Simulation summary

We ran BEEF-vdW on Co6Mn2TiAs6 [R-3] (remark: doubtful: it includes the strain energy of another functional's geometry) and found that its energy of mixing from TiCo2As2 and MnCo2As2 in the P-3m1 structure is 3.422 meV/atom.

When AlAu3Pd (110) [C2/m] (11.4 Å thick) is calculated with DFT (PBEsol), the density of states within about 0.2 eV of the Fermi level is 0.321 states/eV per atom.

We ran vdW-DF-cx on the neutral sodium vacancy (V_Na) (6-fold site) in Ba6Na16N [Im-3m] (46-atom supercell, referenced to the pure elements) (remark: doubtful: it includes the strain energy of another functional's geometry) and found that its formation energy is 0.82 eV.

When the (10-10) surface of Sn2GeSi [P-3m1] (7.3 Å film, hydrogen-capped) is calculated with DFT-LDA, the density of states within about 0.2 eV of the Fermi level is 0.054 states/eV per atom.

We ran PET-OMat-S (machine-learned potential) on iron-site indium (In_Fe) (10-fold site) in Fe2Te [P-3m1] (substitution level 1/16) (remark: doubtful: it includes the strain energy of another functional's geometry) and found that its substitution energy is 0.89 eV.

We ran DFT-LDA on delta-MoN [P63mc] and found that its density of states within about 0.4 eV of the Fermi level is 0.391 states/eV per atom.

We ran SCAN0 on Al2In4PAs5 [P3m1] and found that its computed widest gap near the Fermi level is 1.967 eV and its computed gap between filled and empty levels is 1.967 eV.

When ordered In0.5Al0.5N (010) [Pna21] (16.6 Å thick) is calculated with HSE06 hybrid DFT, the electron affinity is 3.68 eV.

When gadolinium-site strontium (Sr_Gd) in NiGdO3 [R-3c] (substitution level 1/8) is calculated with DFT (PBEsol), the largest spin moment on one atom is 6.862 μB.

We ran DFT (PBEsol) on RbCsTe3 [Cmc21] and found that its shear modulus (Hill average) is 9.15 GPa, its Young's modulus (Hill average) is 23.00 GPa, its Poisson's ratio (Hill average) is 0.257, its longitudinal speed of sound in a polycrystal is 2.393 km/s and its transverse speed of sound in a polycrystal is 1.368 km/s.

When a (11-20)-oriented film of GaPt2Mg4Ge (thickness ≈ 11 Å, indices referred to the ordered cell) is calculated with vdW-DF3-opt1, the work function is 4.36 eV.

We ran HSE06 hybrid DFT on tin-site aluminum (Al_Sn) in SnZnTi2 [P4/mmm] (substitution level 1/8) and found that its substitution energy is 0.02 eV.

We ran HSE06+D3(BJ) on BiSbSSe2 [P2/m] (remark: doubtful: the gap is so narrow that the bands may be inverted) and found that its electron effective mass is 0.11 electron masses.

When a neutral Ag-on-In antisite (9-fold site) in Ag9In4 [P-43m] (52-atom cell) is calculated with r2SCAN meta-GGA, the mean outward shift of the defect site's first shell of neighbours is -0.039 Å and the largest shift of a host atom is 0.115 Å.

We ran r2SCAN meta-GGA on a neutral gold antisite on the strontium site (Au_Sr) in AuPtSr2N [P4/mmm] (30-atom supercell) and found that its largest shift of a host atom is 0.211 Å.

We ran HSE06 hybrid DFT on VYGe [P4/nmm] (remark: doubtful: it includes the strain energy of another functional's geometry) and found that its formation energy is -0.69 eV per atom.

We ran HSE06 hybrid DFT on Pb substituting for In (site 2 of 5) in In5GaP4Sb2 [Cm] (1 in 15) (remark: doubtful: it includes the strain energy of another functional's geometry) and found that its substitution energy is 1.61 eV.

We ran LMBJ on bismuth-site lead (Pb_Bi) in Zr2BiNaO6 [R3] (substitution level 1/4) and found that its net spin moment of the cell is 1 μB and its largest spin moment on one atom is 0.274 μB.

We ran HSE06 hybrid DFT on a neutral Ti vacancy (site 2 of 2) in HfTi2N3 [P-1] (24-atom cell) and found that its density of states within about 0.4 eV of the Fermi level is 0.270 states/eV per atom.

When the (110) surface of In2BiTe [Cmcm] (9.1 Å film) is calculated with SG4, the density of states within about 0.2 eV of the Fermi level is 0.315 states/eV per atom.

Experimentally, undoped VYO4 (zircon, I41/amd) has a band gap of 3.8 eV (single crystal, optical absorption and reflectance). We ran DFT-LDA on yttrium-site gold (Au_Y) in VYO4 [I41/amd] (substitution level 1/6) and found that its computed widest gap near the Fermi level is 2.186 eV and its computed gap between filled and empty levels is 0.342 eV.

We ran DFT-LDA on SnCdPb2Se4 (11-20) [R3m] (6.3 Å thick) and found that its computed band gap is 0.20 eV.

When CdZnCsBO3Cl2 [R3] is calculated with r2SCAN meta-GGA, the formation energy is -1.97 eV per atom.

When the neutral germanium vacancy (V_Ge) (site 1 of 2) in ordered Y4Ge2.5Sn0.5 [I-4] (28-atom supercell, referenced to the pure elements) is calculated with r2SCAN+SOC (remark: doubtful: it includes the strain energy of another functional's geometry), the formation energy is 3.45 eV.